[PBE+D3(BJ)] In8TeSSe6 (#160): calculated direct band gap = 0.338 eV
[PBE] PbSb2O6 (#166), at 1.5 GPa: calculated direct band gap = 2.287 eV
[PW91] potassium bismuth niobium oxide K2BiNbO6 (#225): calculated direct band gap = 0.480 eV
[r²SCAN+rVV10] MgSn2GeO4 (#8): calculated direct band gap = 1.332 eV
[HSE06@PBE] beta-TaNO (P21/c), +1% uniaxial strain along [100]: calculated direct band gap = 3.551 eV; vs experiment: unstrained TaNO (P21/c): smallest direct gap 2.67 eV (powder, optical)
[HSE03] Pb2ZrTiO6 (Pmm2), -0.5% biaxial strain in the (001) plane: calculated direct band gap = 3.385 eV
[HSEsol] ordered InAs0.75P0.25 (#215): calculated direct band gap = 0.786 eV
[HSE06] SiO2 (#20), -4.5% equibiaxial strain in (100): calculated direct band gap = 7.678 eV; vs experiment: unstrained SiO2 (P42/mnm): optical gap 8.75 eV (single crystal, 290 K, optical absorption threshold)
[revTPSS] indium tantalum oxide InTaO4 (#115): calculated direct band gap = 3.147 eV
[r²SCAN0] ordered Sc0.5In0.5N (#123), ε_[110] = +0.5%, uniaxial: calculated direct band gap = 2.967 eV
[PBEsol] magnesium antimonide Mg3Sb2 (#164), -0.5% equibiaxial strain in (11-20) (remark: doubtful: the gap is so narrow that the bands may be crossed or inverted): calculated direct band gap = 1.086 eV
[HSE06@PBE] WSeTe, 2D sheet, uniaxial strain of +0.5% parallel to the shortest primitive vector: calculated direct band gap = 1.862 eV
[PBE0@PBE] K6BiSbO8 (#3): calculated direct band gap = 3.546 eV
[PW91] zinc tin oxide ZnSnO3 (#12), ε_[001] = -1.5%, uniaxial: calculated direct band gap = 0.484 eV; vs experiment: unstrained ZnSnO3 (R-3): optical gap 3.7 eV (at an unstated temperature, by optical absorption)
[WC] ordered Ge1.5Si1.5N4 (#6): calculated direct band gap = 3.267 eV
[HSE06+D4] Cu3PS2Se2 (#5), applied [100]–[010] shear of +2.25%: calculated direct band gap = 1.503 eV
[r²SCAN] strontium calcium tin oxide Sr2CaSn3O9 (#123), at 4.5 GPa: calculated direct band gap = 3.563 eV
[HSE06] GeSe, 2D sheet, strained -3% along both in-plane axes (remark: doubtful: the k-points may have missed a band edge, or a crossing of bands): calculated direct band gap = 1.036 eV
[r²SCAN0] CdF2 (P3121): calculated direct band gap = 5.631 eV; vs experiment: CdF2 (Fm-3m): smallest direct gap 8.4 eV
[HSE06@PBE] indium gallium aluminum nitride InGaAlN3 (#9), +2.4% biaxial (100) strain at constant perpendicular cell length: calculated direct band gap = 2.491 eV
[PBE0@PBE] ordered CdS0.5Se0.5 (#156), ε_[11-20] = +1.5%, uniaxial: calculated direct band gap = 2.297 eV
[PBE+D3(BJ)] gallium sulfide GaS (#160), ε_[0001] = +3.6%, uniaxial: calculated direct band gap = 1.875 eV; vs experiment: unstrained GaS (P63/mmc): smallest direct gap 2.92 eV (modulated reflectance at room temperature)
[PBE] cubic perovskite LaAlO3, +1% equibiaxial strain in (001): calculated direct band gap = 3.509 eV; vs experiment: unstrained LaAlO3 (R-3c): band gap 5.6 eV (single crystal, optical measurement)
[GW (G0W0 from PBEsol)] wurtzite AlN (P63mc): calculated direct band gap = 5.623 eV; vs experiment: band gap 6.2 eV (2H, 300 K)